BiFeO4 (bismuth iron oxide) (space group P2/c) was studied in r2SCAN+U, where its maximum local moment m_max equals 3.97 Bohr magnetons, its magnetization equals 0.00 T and its energy of the lowest non-ferromagnetic order relative to the ferromagnetic state equals -64 meV per magnetic atom.
Sr3YMoO6 (space group R-3c) was studied in r2SCAN meta-GGA, where its maximum local moment m_max equals 1.53 Bohr magnetons, its magnetization equals 0.00 T and its energy of the lowest non-ferromagnetic order relative to the ferromagnetic state equals -46.2 meV per magnetic atom.
Within HSE06 hybrid DFT, MnCs2I2Cl4 (space group I4/mmm) is found to have a maximum local moment m_max of 3.59 Bohr magnetons, a magnetization of 0.11 T and an energy of the lowest non-ferromagnetic order relative to the ferromagnetic state of 2 meV per magnetic atom.
Ba2As (barium arsenide) (space group I4/mmm) was studied in r2SCAN+rVV10, where its maximum local moment m_max equals 0.06 Bohr magnetons, its magnetization equals 0.00 T and its unsigned degree of spin polarisation at EF equals 0.00 %.
Mg3Co9Si16O39CNF9 (space group P1) was studied in r2SCAN+U+rVV10 (remark: the magnetic order is undecided), where its maximum local moment m_max equals 2.63 Bohr magnetons, its magnetization equals 0.29 T and its energy of the lowest non-ferromagnetic order relative to the ferromagnetic state equals 0.0 meV per magnetic atom.
Within r2SCAN+rVV10, Ag2BiGeO5 (space group Pbca) is found to have a maximum local moment m_max of 0.41 Bohr magnetons, a magnetization of 0.00 T and an energy of the lowest non-ferromagnetic order relative to the ferromagnetic state of -4 meV per magnetic atom.
lithium nickelate (space group P2_1/c) was studied in r2SCAN+U, where its maximum local moment m_max equals 0.99 Bohr magnetons, its magnetization equals 0.00 T and its energy of the lowest non-ferromagnetic order relative to the ferromagnetic state equals -3 meV per magnetic atom.
ZnScO (space group P-3) was studied in r2SCAN meta-GGA (remark: the magnetic order is undecided), where its maximum local moment m_max equals 0.22 Bohr magnetons, its magnetization equals 0.02 T, its unsigned degree of spin polarisation at EF equals 12 % and its energy of the lowest non-ferromagnetic order relative to the ferromagnetic state equals 0.0 meV per magnetic atom.
Within r2SCAN+U+rVV10, MnFe6In5O18 (space group Pnnm) is found to have a maximum local moment m_max of 3.87 Bohr magnetons, a magnetization of 0.00 T and an energy of the lowest non-ferromagnetic order relative to the ferromagnetic state of -187 meV per magnetic atom.
Within r2SCAN meta-GGA, InVMo2Se6 (indium vanadium molybdenum selenide) (space group P3m1) is found to have a maximum local moment m_max of 1.32 Bohr magnetons, a magnetization of 0.00 T, an unsigned degree of spin polarisation at EF of 0.00 % and an energy of the lowest non-ferromagnetic order relative to the ferromagnetic state of -61 meV per magnetic atom.
manganese monogermanide (space group P2_13) was studied in r2SCAN meta-GGA, where its maximum local moment m_max equals 3.19 Bohr magnetons, its magnetization equals 0.00 T, its unsigned degree of spin polarisation at EF equals 0.00 % and its energy of the lowest non-ferromagnetic order relative to the ferromagnetic state equals -18.9 meV per magnetic atom. Measurements on it find an ordered moment of 1.81 μB (B20, for Mn, neutron powder diffraction) and a saturation moment per atom of 1 μB (cubic B20 (FeSi type), ceramic, high-field magnetisation).
Within r2SCAN meta-GGA, the Lu-Mn-Al compound LuMnAl2 (space group Cmcm) is found to have a maximum local moment m_max of 3.45 Bohr magnetons, a magnetization of 0.49 T, an unsigned degree of spin polarisation at EF of 33 % and an energy of the lowest non-ferromagnetic order relative to the ferromagnetic state of 72 meV per magnetic atom.